Computed values

According to PW91, Si2N2O (Cmc21) (-3% biaxial strain in the (001) plane, other dimensions held) has a calculated minimum direct band gap of 5.546 eV.
According to DFT (PBEsol), Zn3SSeTe (Imm2) has a calculated minimum direct band gap of 1.045 eV.
At the HSEsol level, orthorhombic AlSc<sub>3</sub>N<sub>4</sub> (Cmmm, orthorhombic) shows a calculated minimum direct band gap of 1.221 eV.
According to WC, cubic perovskite lead hafnium oxide has a calculated minimum direct band gap of 2.371 eV. When PbHfO3 (perovskite, Pbam) is measured, the band gap is 3.4 eV (optical measurement).
According to PBE0@PBE, trigonal Ca<sub>2</sub>BaS<sub>3</sub> (P-3m1, trigonal) (on the lattice of BaSr2S3) has a calculated minimum direct band gap of 4.552 eV.
According to hybrid DFT (HSE06), CaSb2O6 (P-31m) (on the lattice of PbSb2O6) has a calculated minimum direct band gap of 4.621 eV.
At the DFT (PBEsol) level, monoclinic Zn<sub>4</sub>S<sub>3</sub>O (Cm, monoclinic) (-2.4% biaxial strain in the (010) plane) shows a calculated minimum direct band gap of 0.770 eV.
At the HSEsol level, orthorhombic AgCuAu<sub>2</sub>Na<sub>12</sub>O<sub>8</sub> (Amm2, orthorhombic) (-3% biaxial strain in the (001) plane) shows a calculated minimum direct band gap of 3.026 eV.
According to PBEsol+D3(BJ)+SOC, cubic HfTiO<sub>4</sub> (F-43m, cubic) (+1% biaxial strain in the (001) plane) has a calculated minimum direct band gap of 4.043 eV.
According to HSE06@PBE, monoclinic Al<sub>3</sub>Ga<sub>2</sub>InAs<sub>6</sub> (Pm, monoclinic) has a calculated minimum direct band gap of 1.632 eV.
According to hybrid DFT (HSE06), trigonal GaIn<sub>3</sub>Se<sub>3</sub>S (P3m1, trigonal) (+4.5% shear strain between [1-100] and [0001]) has a calculated minimum direct band gap of 1.316 eV.
According to HSE06@PBE, rhombohedral Al<sub>2</sub>GaInO<sub>6</sub> (R3, rhombohedral) (+1.6% biaxial strain in the (0001) plane, other dimensions held) has a calculated minimum direct band gap of 4.241 eV.